Computed values

## barium zirconium hafnium oxide (Ba3ZrHf2O9) (space group P4/mmm, no. 123)
B3LYP results
calculated widest gap in the density of states around EF: 5.250 eV
calculated highest occupied to lowest unoccupied eigenvalue gap: 5.250 eV

## spinel cadmium gallate, neutral Cd on the Ga site, 28-atom supercell
r2SCAN+rVV10 results
calculated widest gap in the density of states around EF: 1.554 eV
calculated highest occupied to lowest unoccupied eigenvalue gap: 0.000 eV
expt.: undoped CdGa2O4 (Fd-3m): band gap = 3.5 eV (powder, diffuse reflectance)